First-principles data

Q: What does DFT (PBEsol) give for GaBPSb (space group P3m1) (remark: without LO-TO splitting)?
A: The highest optical phonon frequency at Γ is 669 cm-1.

When ZnAl2O4 (Fd-3m) is measured, the shear modulus is 95.1 GPa (gahnite, Voigt-Reuss-Hill average, Brillouin scattering), the Young's modulus is 230 GPa (ceramic), the C11 is 295 GPa (spinel, single crystal, 298 K, Brillouin scattering), the C12 is 163 GPa (spinel, single crystal, 298 K, Brillouin scattering) and the C44 is 139 GPa (spinel, single crystal, 298 K, Brillouin scattering).
Q: What does PET-OMat-S (machine-learned potential) give for zinc aluminate spinel?
A: The Voigt–Reuss–Hill shear modulus is 105.0 GPa, the VRH Young's modulus is 266.0 GPa, the elastic tensor component C11 is 282.9 GPa, the elastic tensor component C12 is 143.1 GPa, the elastic tensor component C44 is 137.9 GPa and the isotropic Poisson ratio (VRH) is 0.266.

Q: What does DFT (PBEsol) give for cubic tripotassium bismuthide (space group Fm-3m) (remark: without LO-TO splitting)?
A: The highest optical phonon frequency at Γ is 112 cm-1.

Task: estimate the DFT (PBEsol) result for NbTaMo (space group I4mm) (with the lattice vectors of NbWMo).
Answer: mean nearest-neighbour (NN) spacing 2.724 Å and average distance from the Ta site to its 8 nearest neighbors 2.773 Å

In the lab, ZnO (P63mc) shows a volume of 11.90 Å³/atom (293 K, diffraction).
Task: estimate the DFT (PBEsol) result for B1 zinc monoxide.
Answer: V/N 10 Å^3/atom

Q: What does DFT (PBEsol) give for CdCN₂ (cadmium carbodiimide) (space group R-3m) (under 5 GPa) (remark: without LO-TO splitting)?
A: The highest optical phonon frequency at Γ is 2086 cm-1.

Task: estimate the r2SCAN meta-GGA result for TaWC (space group P3m1) (on the lattice of TaNbC).
Answer: electron-phonon resistivity at 300 K 16 uOhm cm

Experiment gives unstrained ZnTe (F-43m) a volume of 28.08 Å³/atom (diffraction).
Task: estimate the LAK result for ZnTe (zinc telluride) (space group F-43m) (biaxial ε∥ = +0.5%, (001) plane).
Answer: V/N 30 Å^3/atom